First-principles data

compound	symmetry	case	method	remark	result	experiment
powellite (CaMoO<sub>4</sub>)	-	-	WC	-	calculated max. energy gap near E<sub>F</sub> 3.461 eV; calculated energy of the lowest unoccupied state relative to the highest occupied state 3.461 eV	band gap = 4.5 eV (tetragonal scheelite, single crystal, optical absorption)
Ta<sub>4</sub>MoWCo<sub>10</sub>	No. 69	-	GGA-PBEsol	-	E<sub>form</sub> -0.15 eV per atom	-
Ge<sub>3</sub>Zr<sub>2</sub>TiO<sub>9</sub>	No. 143	B<sub>Ge</sub> (site 2 of 3), sublattice concentration 1/9	HSE06	-	calculated max. energy gap near E<sub>F</sub> 2.396 eV; calculated energy of the lowest unoccupied state relative to the highest occupied state 0.271 eV; total magnetization of the cell 1 Bohr magnetons; maximum site-projected spin moment 0.233 Bohr magnetons	-
(101) PdAuIn<sub>4</sub> surface	No. 123	11.1 Å thick layer	vdW-DF3-opt2	-	electron work function 4.27 eV	-
(11-20) RuTlTeO<sub>6</sub> surface	No. 149	5.3 Å thick layer	GGA-PBEsol	-	surface energy γ 0.44 J m⁻²	-
IrCo2	P-6m2	(11-20) surface, 7.8 Å film	HSE06	not the ground state; doubtful: it includes the strain energy of another functional's geometry	surface energy γ 2.05 J m⁻²	-
Ca<sub>4</sub>Sn<sub>2</sub>N	No. 141	-	GGA-PBEsol	-	DOS within ~0.4 eV of E<sub>F</sub> 0.481 states/eV per atom	-
MgLa2TiO6	C2/m	neutral Mg-on-La antisite, 30-atom cell	DSH	-	calculated energy of the lowest unoccupied state relative to the highest occupied state 3.915 eV; total magnetization of the cell 1 Bohr magnetons; maximum site-projected spin moment 0.512 Bohr magnetons	-
β-Sr2SiO4	P21/c	Rb substituting for Sr (8-fold site), 1 in 8	r²SCAN	-	total magnetization of the cell 1 Bohr magnetons; maximum site-projected spin moment 0.200 Bohr magnetons	-
Ga<sub>6</sub>Al<sub>2</sub>AsSb<sub>7</sub>	No. 8	-	GGA-PBEsol	-	E<sub>form</sub> -0.13 eV per atom	-
HfZr3Zn8	P3m1	neutral Zr-on-Zn antisite (site 1 of 4), 36-atom cell, from the pure elements	GGA-PBEsol	-	formation energy E<sub>f</sub> 0.65 eV	-
Zr<sub>2</sub>TiAl	No. 225	Ta<sub>Zr</sub>, sublattice concentration 1/16	r²SCAN	-	DOS within ~0.4 eV of E<sub>F</sub> 0.738 states/eV per atom; spin polarization ratio near the Fermi energy -10.94 %; maximum site-projected spin moment 1.775 Bohr magnetons	-